DFT results

LiHCO$_{3}$ (lithium bicarbonate) (space group Cc) by DFT-HSE06 => V/N 9.7 Å³/atom
TiCoNaO$_{4}$ (space group P2$_{1}$/m) by r2SCAN+U => V/N 11.4 Å³/atom
SnZrF$_{6}$ (space group Fm-3m) by r2SCAN+rVV10 => V/N 21.3 Å³/atom [experimental value: SnZrF6 (P2/c): volume = 13.83 Å³/atom (295 K, diffraction)]
WCl4 (space group C2/m) by r2SCAN+U => V/N 26.7 Å³/atom
chalcopyrite GaAs$_{0.5}$P$_{0.5}$ by r2SCANh => V/N 21.3 Å³/atom
Th$_{3}$CaO$_{6}$ (space group R-3m) by DFT-r2SCAN => V/N 17.3 Å³/atom
PdRhEu$_{2}$ (space group Amm2) by DFT-r2SCAN => V/N 23.6 Å³/atom
NaNbO2 (space group P63/mmc) by DFT-PBEsol => V/N 10.9 Å³/atom
GaSmSb$_{2}$ (space group C222$_{1}$) by DFT-r2SCAN => V/N 31.6 Å³/atom
LaIrSi-type PtBaAs by DFT-r2SCAN => V/N 25.8 Å³/atom
RhNiSr$_{2}$O$_{6}$ (space group I4/m) by r2SCAN+U => V/N 12.0 Å³/atom
CuCN (copper(I) cyanide) (space group R3m) by DFT-r2SCAN => V/N 11.8 Å³/atom
Co$_{3}$CuO$_{6}$ (space group R3) by DFT-PBE => V/N 9.0 Å³/atom
Gd2ZnS4 (space group P21) by DFT-PBE => V/N 22.1 Å³/atom
NbCsN$_{2}$ (space group P4$_{1}$2$_{1}$2) by DFT-PBE => V/N 21.8 Å³/atom
CsCr2F6 (space group Imma) by r2SCAN+U+rVV10 => V/N 15.7 Å³/atom